First-principles data

α-SrSiO3 (#15), -1.5% biaxial strain in the (010) plane
functional: MACE-MPA-0 (machine-learned potential)
volume: 15 Å³/atom
experimental value: unstrained SrSiO3 (C2/c): volume = 14.87 Å³/atom (293 K, diffraction)

Ag5PO4Te (#129)
functional: PBEsol
volume: 16 Å³/atom

Ba2InMnO5 (#46)
functional: PBE+U
volume: 16 Å³/atom

pyrite-type PbO2, +3% uniaxial strain along [001]
functional: LDA
volume: 13 Å³/atom
experimental value: unstrained PbO2 (P42/mnm): volume = 13.88 Å³/atom (diffraction)

ordered BeGe0.5Si0.5As2 (#1)
functional: PBEsol
volume: 19 Å³/atom

FeGaO3 (#194)
functional: MACE-MPA-0 (machine-learned potential)
volume: 11 Å³/atom

SrY4Ag5 (#123)
functional: PET-OMat-S (machine-learned potential)
volume: 25 Å³/atom

Ti3MoC3N (#160)
functional: PET-MAD-S 1.6 (machine-learned potential)
volume: 10 Å³/atom

Ga2InPAs2 (#44)
functional: PBEsol
volume: 24 Å³/atom

SrBi2SnO6 (#146), -2.4% biaxial strain in the (10-10) plane
functional: HSE06
volume: 17 Å³/atom

Ti3S4Te2 (#164), -0.75% biaxial strain in the (0001) plane
functional: r²SCAN+D3(BJ)
volume: 21 Å³/atom

ordered Zn0.5Cd0.5S0.25Se0.25Te0.5 (#38), -1.6% biaxial strain in the (001) plane
functional: PBEsol
volume: 27 Å³/atom

K4Na2AsBi (#187)
functional: WC
volume: 36 Å³/atom

C2HgN2Se2 (#14), -3% uniaxial strain along [010]
functional: r²SCAN+D3(BJ)
volume: 21 Å³/atom

K4Na2SbBi (#187), -1.2% uniaxial strain along [1-100]
functional: PET-MAD-S 1.6 (machine-learned potential)
volume: 39 Å³/atom

WO3 (P-421m), -1.6% uniaxial strain along [001]
functional: r²SCAN
volume: 14 Å³/atom
experimental value: unstrained WO3 (P21/c): volume = 13.22 Å³/atom (diffraction)

CaGeTe2 (#123)
functional: r²SCAN
volume: 30 Å³/atom

La2NiSe4 (#69)
functional: HSE06
volume: 25 Å³/atom

Hf4TiBN4 (#87)
functional: r²SCAN
volume: 12 Å³/atom

In3Ga4P3Sb4 (#160)
functional: PBEsol
volume: 27 Å³/atom

Sr2GaNbO6 (#87)
functional: HSE06
volume: 12 Å³/atom

C30H18 (#14), at 2 GPa
functional: PET-OMAD-S+D3(BJ) (machine-learned potential)
volume: 8 Å³/atom
experimental value: C30H18 (P21/c) at ambient pressure: volume = 9.30 Å³/atom (100 K, diffraction)

TiAgAl3 (#156)
functional: r²SCAN+rVV10
volume: 18 Å³/atom

La2Pt4InPb3 (P-4m2)
functional: PBEsol
volume: 23 Å³/atom

B4NP2As (#25), at 1 GPa
functional: HSE06+D3(BJ)
volume: 14 Å³/atom

LiAlS2 (#160)
functional: PBEsol
volume: 17 Å³/atom

C (#166), +0.5% uniaxial strain along [0001]
functional: LDA
volume: 9 Å³/atom
experimental value: unstrained C (Fd-3m): volume = 5.67 Å³/atom (diffraction)

PtCu3 (#221), +2% biaxial strain in the (110) plane
functional: r²SCAN
volume: 13 Å³/atom

Zr6PtSe2 (P-62m)
functional: SevenNet-l3i5 (machine-learned potential)
volume: 20 Å³/atom

Ga2STe2 (#12)
functional: rev-vdW-DF2
volume: 30 Å³/atom

ScO2 (#12), -2.4% biaxial strain in the (001) plane
functional: HSE12
volume: 10 Å³/atom

TaRuCoNi (#47)
functional: MACE-MPA-0 (machine-learned potential)
volume: 13 Å³/atom